NaBiHf2O6 (Imm2), uniaxially strained by +2% along [001], zero transverse strain / r²SCAN / calculated E_g (direct) 3.986 eV
CdO (cadmium(II) oxide) (Fm-3m), -0.8% equibiaxial strain in (001) / r²SCAN (remark: doubtful: the gap is so narrow that the bands may be crossed or inverted) / calculated E_g (direct) 1.464 eV; vs observed: CdO (Fm-3m): smallest direct gap = 2.26 eV (polycrystal, optical, degenerate n-type, annealed at 900 C, Burstein-shifted, photocurrent spectroscopy)
FrLi3S2 (P-3m1), -2% equibiaxial strain in (10-10) / DD-PBE0 / calculated E_g (direct) 5.108 eV
zinc-blende magnesium telluride / rev-vdW-DF2 / calculated E_g (direct) 2.340 eV; vs observed: band gap = 3.6 eV
MgV2S6 (C2/m), +1.5% biaxial strain in the (001) plane / LDA / calculated E_g (direct) 0.706 eV
Ga5PAs4 (I-4m2), -0.8% equibiaxial strain in (001) / DD-RSH-CAM / calculated E_g (direct) 1.657 eV; vs observed: GaP0.2As0.8 (alloy, F-43m): band gap = 1.67 eV (polycrystal, 1e+17 carriers per cm³, 300 K, direct, electroreflectance)
BaCaLi2P2 (P-3m1) / WC+SOC / calculated E_g (direct) 0.954 eV
Hg4ZnS2Te3 (R3m) / PBE0 / calculated E_g (direct) 0.455 eV
CsBrCl2 (caesium dichlorobromide) (P63/mmc) / PBEsol+D4 / calculated E_g (direct) 2.565 eV
TlBiSTe (R3m) / HSE / calculated E_g (direct) 0.989 eV
MgO2 (magnesium peroxide) (Immm) / HSE / calculated E_g (direct) 5.476 eV; vs observed: MgO2 (Pa-3): optical gap = 4.41 eV (nanostructure, UV-Vis absorption)
Li2SiN2 (I4/mmm), at the lattice parameters of Li2CN2 / GW (G0W0@PBE) / calculated E_g (direct) 2.907 eV
Be2CdZn2Te5 (R3m) / HSE / calculated E_g (direct) 2.353 eV / hole conductivity effective mass (directional harmonic mean) 0.374 m0
LiAgPb2I6 (R3), at 8 GPa / DSH / calculated E_g (direct) 3.688 eV
Li2TlAlSe4 (I-4), -2% equibiaxial strain in (001) / MS2 / calculated E_g (direct) 1.941 eV
CB4Cl6O (R3m), at 4.5 GPa / r2SCAN+D3(BJ) / calculated E_g (direct) 4.332 eV